First-principles data

Q: What does r²SCAN+U give for KFeO2 (Immm)?
A: The E_form is -1.7 eV atom⁻¹.
In experiments on KFeO2 (Pbca), the formation enthalpy is -691 kJ/mol, or -1.79 eV/atom (298 K, thermochemical tables).